Computed values

V_Sb⁰ (site 1 of 3) in a sheet of BiSb₃Se₄Te₂ (20-atom cell) was studied in DFT-PBEsol, where its calculated widest gap near the Fermi level equals 0.683 eV and its calculated gap between filled and empty levels equals 0.000 eV. Within DFT-HSE06, Cd_Zn in ZnN₂H₄Se (space group P2₁) (1 in 4) is found to have a calculated widest gap near the Fermi level of 3.408 eV and a calculated gap between filled and empty levels of 3.408 eV. Within PBEsol+U, aluminum vanadium nitride (Al₃V₃N₈) (space group R3) is found to have a calculated widest gap near the Fermi level of 0.349 eV and a calculated gap between filled and empty levels of 0.349 eV. O substituting for As in wurtzite InAs (space group P63mc) (under -2% of biaxial strain in the (0001) plane, 1 in 18) was studied in HSEsol, where its calculated widest gap near the Fermi level equals 0.278 eV, its calculated gap between filled and empty levels equals 0.000 eV, its net spin moment of the cell equals 1 μB and its largest spin moment on one atom equals 0.041 μB. Measurements on InAs (wurtzite, P63mc) find a band gap of 0.48 eV (nanostructure, 10 K, polarized photocurrent spectroscopy). zirconium titanium oxide (ZrTiO₄) (space group C2/m) was studied in HSE03, where its calculated widest gap near the Fermi level equals 4.771 eV and its calculated gap between filled and empty levels equals 4.771 eV. Measurements on ZrTiO4 (alloy, Pbcn) find a band gap of 3.65 eV (diffuse reflectance at room temperature). tungsten molybdenum selenide (WMo₃Se₈) (space group Pmm2) was studied in HSE06@PBE, where its calculated widest gap near the Fermi level equals 1.213 eV and its calculated gap between filled and empty levels equals 1.213 eV. A neutral In-on-Ga antisite in In3GaTeSe3 (space group P3m1) (32-atom cell) was studied in r²SCAN+D4, where its calculated widest gap near the Fermi level equals 0.856 eV and its calculated gap between filled and empty levels equals 0.856 eV. Within DFT-r2SCAN, Hᵢ⁰ in Cd₂GeSiO₆ (space group R3) (40-atom cell) is found to have a calculated widest gap near the Fermi level of 2.571 eV and a calculated gap between filled and empty levels of 0.000 eV. Within AM05, Sb_Ti (3-fold site) in sodium bismuth titanium oxide (NaBiTi₂O₆) (space group R3) (1 in 8) is found to have a calculated widest gap near the Fermi level of 2.541 eV and a calculated gap between filled and empty levels of 0.000 eV. Experimentally, undoped Na0.5Bi0.5TiO3 (alloy, R3c) has an optical gap of 3.03 eV (ceramic, UV-visible). Sn_Al (next to 1 As and 3 P) in Ga₃Al₂P₃As₂ (space group Cm) (1 in 6) was studied in DFT-PBEsol, where its calculated widest gap near the Fermi level equals 1.321 eV and its calculated gap between filled and empty levels equals 0.000 eV. Mn substituting for Li (site 1 of 2) in beta-Li3PO4 (space group Pmn21) (8.33% Mn) was studied in LDA+U (remark: doubtful), where its calculated widest gap near the Fermi level equals 3.209 eV. When undoped Li3PO4 (Pnma) is measured, the optical gap is 8.37 eV (single crystal, 78 K, optical absorption edge at K = 100 cm-1). Within LAK, Ag_Ni in half-Heusler ScNiSb (space group F4̄3m) (12.5% Ag) is found to have a calculated widest gap near the Fermi level of 0.263 eV and a calculated gap between filled and empty levels of 0.000 eV. When undoped ScNiSb (F-43m) is measured, the band gap is 0.38 eV (Arrhenius fit of resistivity).